Crystal; Symmetry; Case; Method; Remark; Result; lab value
LaSbO4(001) surface; I4_1/a; slab thickness = 5.8 Å; HSE06; -; calculated Eg^dir 4.668 eV; -
wolframite-type MoNiO4; -; Li_Ni defect, x_Li = 25%; HSE06; not the ground state; "calculated maximum gap around the Fermi energy 2.456 eV; calculated occupied-unoccupied gap 0.000 eV; total spin moment per cell 5 μ_B; highest spin moment of any atom 1.585 μ_B"; undoped MoNiO4 (P2/c): band gap = 1.7 eV (polycrystal, 295 K, optical reflectance edge)
CrZr2N3; Immm; -; PBEsol+DMFT; -; "max. long-lived d moment (PM state) 2.618 μ_B; instantaneous d-shell moment (maximum over sites) 2.975 μ_B"; -
Cu3Au2Pd3; Pmmm; Ni_Pd defect (site 2 of 3), 1 in every 12 substituted; r2SCAN+rVV10; -; energy of substitution 0.7 eV; -
Pt4Pd4Bi; I4/mmm; neutral Bi-on-Pd antisite, 27-atom cell, from the pure elements; PET-OMAD-S (machine-learned potential); -; formation enthalpy 0.7 eV; -
GaHg2AgS4; I-42m; Cd_Ag defect, 1 in every 4 substituted; HSE06; doubtful: it includes the strain energy of another functional's geometry; energy of substitution 0.1 eV; -
CaLaPdAu; -; (110) film, about 10 Å thick, with Ni for the outermost Au; HSE06; -; calculated electronic band gap 0.0 eV; -
Bi2MnS4; C2/m; V_Bi⁰ defect (6-fold site), 28-atom simulation cell, with respect to the elemental phases; LDA; "not the ground state; doubtful: it includes the strain energy of another functional's geometry"; formation enthalpy 1.7 eV; -
CdInAlSe4; I-4; S substituting for Se, 1 in 20; r2SCAN; -; "lattice constant a 5.975 angstrom; lattice parameter c 10.92 angstrom; mean dopant-site bond length (CN = 3) 2.442 angstrom; lattice volume change on a per-atom basis -0.608 %"; -
CdTlSb; Pnma; -; r2SCAN; -; mean density of states in a window of roughly ±0.4 eV centred on EF 0.088 states/eV per atom; -
Li5NBr2; Immm; Te_Br defect, 1 in every 8 substituted; B1WC; -; "calculated maximum gap around the Fermi energy 2.229 eV; calculated occupied-unoccupied gap 0.566 eV; total spin moment per cell 1 μ_B; highest spin moment of any atom 0.232 μ_B"; -
Rh2CoSn; I4/mmm; (100) surface, 6.0 Å film; PBEsol; -; "mean density of states in a window of roughly ±0.2 eV centred on EF 1.403 states/eV per atom; spin polarization ratio near the Fermi energy -55.82 %; highest spin moment of any atom 1.834 μ_B"; -
Sc2BaAs2; I4/mmm; -; PBEsol; -; volume per atom 26 Å^3/atom; -
ordered GeS0.5Te0.5(100) surface; P2_1/m; slab thickness = 5.8 Å; r2SCAN; doubtful: the cell's symmetry or starting geometry may have kept it from a lower structure; ionization energy 4.5 eV; -
Al5Cu2Ni3; Cmmm; -; PET-OMat-S (machine-learned potential); without LO-TO splitting; highest Γ-point phonon frequency 335 1/cm; -
Rh2PtCuAl8; C222; Pd substituting for Cu, 1 in 4; HSE06; -; mean density of states in a window of roughly ±0.4 eV centred on EF 0.326 states/eV per atom; -